Crystal  Symmetry  Functional  Average volume per atom [Å^3/atom]  experimental value
Ni2VGa  Fm-3m  r2SCAN0  12.6  volume = 12.23 Å³/atom (diffraction)